{"compound": "D022 VAl3", "space_group": "I4/mmm", "system": "Zn substituting for V, 1 in 9", "method": "DFT-HSE06", "energy of substitution [eV]": 2.83}
{"compound": "triclinic O3 Sn1 Ti1", "space_group": "P-1", "experiment": "O3 Sn1 Ti1 (R-3): band gap = 1.82 eV (powder, diffuse reflectance)", "method": "LDA+U", "computed widest DOS gap near the Fermi level E_F [eV]": 2.444, "computed E_LUMO − E_HOMO [eV]": 2.444}